Simulation summary

* PdCoO₂ delafossite, B at the Co position (BCo), substituted fraction x = 1/7: r²SCAN+rVV10 N(E) within ~0.4 eV of E_F 0.194 states/eV per atom
* Sc₃Zr₃MnBiSb (P6̄): TM N(E) within ~0.4 eV of E_F 0.967 states/eV per atom, DOS spin polarization near E_F 22.46 %, maximum local spin moment 2.177 Bohr magnetons
* (010) In₃P₂As surface (Cc), 12.6-Å-thick slab: r²SCAN mean NN distance 2.553 angstrom, z_max − z_min of the slab's atomic positions 11.11 angstrom, separation of the closest pair of atoms 2.512 angstrom
* tin tantalum oxide SnTaO₃ (C2): MACE-MPA-0 (machine-learned potential) average volume per atom 17.7 Å^3/atom; vs experimental value: SnTaO3 (Pm-3m): volume 11.68 Å³/atom (diffraction)
* Ti5Ta3C4 (R3m), neutral C vacancy (next to 2 Ta and 4 Ti), 24-atom cell: r²SCAN average outward relaxation of the first-neighbor shell around the defect 0.028 angstrom, largest displacement of a host atom 0.075 angstrom
* zirconium iodide ZrI₂, atomically thin sheet: r²SCAN E_vac − E_CBM 3.80 eV
* Mn₅Rh intermetallic (P6̄2m), (101̄0) surface plane, 3.8-Å-thick slab: LDA (remark: doubtful: the cells may differ in a second way, such as a distortion that only some of them made, so their differences needn't come from the stated change) N(E) within ~0.2 eV of E_F 1.279 states/eV per atom, DOS spin polarization near E_F 23.80 %, maximum local spin moment 3.672 Bohr magnetons
* MoRu₄Co intermetallic (P6̄m2), (112̄0) surface plane, 6.7-Å-thick slab: HSE06 (remark: doubtful: it includes the strain energy of another functional's geometry) specific surface energy 2.62 J/m2